Computed values

- triclinic Bi2GeTeO8 (P-1): HSE06 hybrid DFT computed Eg 4.16 eV
- tetragonal Ti5CN4 (I4/m): r2SCAN meta-GGA computed Eg 0.00 eV
- Sr2CdIrO6 (P21/c): HSE06 hybrid DFT computed Eg 2.04 eV
- RbBiO2 (Pbcm): HSE06 hybrid DFT computed Eg 3.68 eV
- hexagonal CsF (cesium fluoride) (P63/mmc): r2SCAN meta-GGA computed Eg 6.14 eV [lab value: CsF (Fm-3m): band gap 9.9 eV]
- monoclinic Ti2Al2GeO9 (C2/c): HSEsol computed Eg 4.49 eV
- full-Heusler AuBa2Sb: HSE06 hybrid DFT computed Eg 0.96 eV
- Si27As4 (I-43m): r²SCANh computed Eg 1.14 eV
- orthorhombic OsCoRe3 (Ama2): r2SCAN meta-GGA computed Eg 0.00 eV
- tetragonal SnInPt4Ir2 (P4/mmm): r2SCAN meta-GGA computed Eg 0.00 eV
- CaSn2O5 (Cmcm): HSE06 hybrid DFT computed Eg 3.23 eV
- Pb4Hf3TiO12 (R3): DD-r²SCANH with spin-orbit coupling computed Eg 4.17 eV
- tetragonal Y4As3Se (I4/mmm): r2SCAN meta-GGA computed Eg 0.00 eV
- Be2AlCN (R3m): HSE06 hybrid DFT computed Eg 2.20 eV
- Ba4PbBi3O12 (R-3): r²SCAN+rVV10 computed Eg 0.00 eV
- tetragonal Al2ZnMo (I4/mmm): r2SCAN meta-GGA computed Eg 0.00 eV
- tetragonal WTiO5 (P4/nmm): HSE06 hybrid DFT computed Eg 3.31 eV
- monoclinic SnGa2ZnP4 (Pc): HSE06+D3 computed Eg 1.79 eV
- orthorhombic Ta2AcO6 (Pmma): r²SCAN+rVV10 computed Eg 0.00 eV
- rhombohedral LiBC (lithium borocarbide) (R3m): HSE06 hybrid DFT computed Eg 2.21 eV
- β-gallia: DD-RSH-CAM with spin-orbit coupling computed Eg 5.67 eV [lab value: band gap 4.9 eV (monoclinic)]
- SnF4 (I4/mmm): HSE06 hybrid DFT computed Eg 5.42 eV
- hexagonal Ba3Nb3O12B2 (P-62m): r2SCAN meta-GGA computed Eg 0.00 eV
- orthorhombic SrBa2O3 (Immm): evGW0 computed Eg 4.37 eV